Computed values

* CO₂ (Pbcn), under 1.5 GPa pressure: vdW-DF2 (remark: doubtful) harmonic mean of the directional hole effective masses 2.628 m₀
* Ga₂S₂Te (Immm): r²SCAN formation energy -0.4 eV atom⁻¹
* EuPd₃B (europium palladium boride) (Pm3̄m): PET-OMat-S (machine-learned potential) elastic stiffness coefficient c11 178.2 GPa, elastic stiffness coefficient c12 85.82 GPa, elastic stiffness coefficient c44 -2.80 GPa
* TaNbV₂S₆ (tantalum niobium vanadium sulfide) (R3): r²SCAN (remark: doubtful: it includes the strain energy of another functional's geometry) formation energy -1.1 eV atom⁻¹
* Rb₂SrSn₂S₄ (rubidium strontium tin sulfide) (C2/m): LAK conduction-band effective mass 0.43 m₀
* CuCa₂BaSi₂O₈ (P3̄m1): MACE-MPA-0 (machine-learned potential) formation energy -2.7 eV atom⁻¹
* MgYRh₂Sn₂ intermetallic (P3̄m1): MACE-MPA-0 (machine-learned potential) Hill shear modulus 37.42 GPa, Young's modulus E in the Hill approximation 98.94 GPa, elastic stiffness coefficient c11 149.8 GPa, elastic stiffness coefficient c12 70.53 GPa, elastic stiffness coefficient c13 66.76 GPa, elastic stiffness coefficient c33 129.7 GPa
* SrTa₄O₁₁ (strontium tantalum oxide) (P6₃22), uniaxially strained by +2% along [11̄00]: GGA-PBEsol conduction-band effective mass 2.41 m₀
* C4H8N3O4As (P1): rVV10 minimum optical phonon frequency ω_min at the Γ point (imaginary modes negative) 60.65 cm-1
* SrAg₂AuGa₄ intermetallic (I4/mmm), uniaxially strained by +2.4% along [001]: r²SCAN (remark: doubtful) total energy per atom referenced to zero strain 0.998 meV atom⁻¹
* ZnCu₂GeS₄ (P1): PET-MAD-S 1.6 (machine-learned potential) volume 19 Å^3/atom
* TiV₂NbO₈ (titanium vanadium niobium oxide) (P2/m), under 2.5 GPa pressure: r²SCAN longest O–X distance (X = first-shell neighbor) 2.052 angstrom, relative volume variation -1.198 %
* CaSiS₃ (Pm3̄m): MACE-MPA-0 (machine-learned potential) Hill shear modulus 32.03 GPa, Young's modulus E in the Hill approximation 83.22 GPa, elastic stiffness coefficient c11 121.2 GPa, elastic stiffness coefficient c12 42.90 GPa, elastic stiffness coefficient c44 28.01 GPa, Poisson's ratio from the Hill-averaged bulk and shear moduli 0.299
* Zn₅Cd₃S₄Se₄ (P3m1), under 4 GPa pressure: HSE06 a-axis lattice constant 3.954 angstrom, lattice constant c 26.29 angstrom, calculated density 5.171 g/cm³, mean nearest-neighbor separation 2.400 angstrom, shortest Zn–X distance (X in the first shell) 2.299 angstrom, longest Zn–X distance (X = first-shell neighbor) 2.424 angstrom
* Pb₃O₄ (lead oxide) (Pbam), uniaxially strained by +1% along [100]: GGA-PBEsol harmonic mean of the directional hole effective masses 0.456 m₀, total energy per atom referenced to zero strain 0.285 meV atom⁻¹, applied uniaxial stress (σ > 0 for tension) 0.531 GPa
* CaTe (calcium telluride) (R3̄m): HSE12s computed direct band gap 3.017 eV, harmonic mean of the directional hole effective masses 0.649 m₀
* MnGe (manganese germanide) (Pm3̄m), lattice parameters set to MnSi values: r²SCAN+SOC electronic density of states near the Fermi level (within about 0.2 eV) 0.801 states/eV per atom, largest single-site spin moment (m_max) 0.911 Bohr magnetons, maximum absolute local orbital moment 0.016 Bohr magnetons [experiment: unstrained MnGe (B20 cubic, P213): ordered moment = 1.83 μB (for Mn, 10 K, neutron powder diffraction)]
* Zr₄C₂PSe (P6̄m2): vdW-DF-cx electronic density of states near the Fermi level (within about 0.2 eV) 0.383 states/eV per atom
* LiLu₂NbO₆ (lithium lutetium niobium oxide) (P2₁/c), under biaxial strain of +1.6% in the (010) plane, other dimensions fixed: r²SCAN+SOC conduction-band effective mass 1.45 m₀
* Mn₂Zr₂CSn₂ (I4/mmm), lattice parameters set to Mn₂Zr₂CGe₂ values: r²SCAN (remark: doubtful) orbital moment m_orb of the most strongly magnetic element 0.005 Bohr magnetons
* CsTlCu₂Br₄ (cesium thallium copper bromide) (I222): GGA-PBEsol a-axis lattice constant 7.681 angstrom, b 8.302 angstrom, lattice constant c 8.348 angstrom, calculated density 4.891 g/cm³, mean nearest-neighbor separation 2.524 angstrom
* MoWCo4Ni2 (Cmmm): r²SCAN+rVV10 electronic density of states near the Fermi level (within about 0.2 eV) 1.070 states/eV per atom
* WInO₄ (tungsten indium oxide) (Cmmm), +2% [010] uniaxial strain, lateral dimensions fixed: HSE06 computed bandgap 0.0 eV
* Ca₂Au₃Ga intermetallic (R3̄m): r²SCAN+rVV10 volume 20 Å^3/atom
* Ba₂Al₃InO₈ (barium aluminum indium oxide) (P3): MACE-MPA-0 (machine-learned potential) volume 17 Å^3/atom
* Al₃In₂N₃P₂ (R3m): GGA-PBEsol spectral reflectance at 589 nm 22.30 %, refractive index at 589 nm 2.772, imaginary part of the refractive index at 589 nm 0.206, refractive index at 193 nm 2.002, imaginary part of the refractive index at 193 nm 2.251
* Ba₂CaAs₂ (barium calcium arsenide) (Cmc2₁): r²SCAN formation energy -1.4 eV atom⁻¹
* ZrTaGaC (zirconium tantalum gallium carbide) (P3̄m1): GGA-PBEsol electronic density of states near the Fermi level (within about 0.2 eV) 0.287 states/eV per atom
* FeRbO₆I (P312), under 5 GPa pressure: rMGGAC largest single-site spin moment (m_max) 1.784 Bohr magnetons, median of the optical transition energies 6.035 eV
* Mn₂SbBi (R3̄m): optB88-vdW net spin moment 1.9 μB/atom
* PtGe₄S₃Te₂ (I4mm): r²SCAN volume 22 Å^3/atom
* Cu₃Ni intermetallic (P4/mmm): vdW-DF-cx electronic density of states near the Fermi level (within about 0.2 eV) 0.582 states/eV per atom, mean Fermi speed 4.836 10⁵ m/s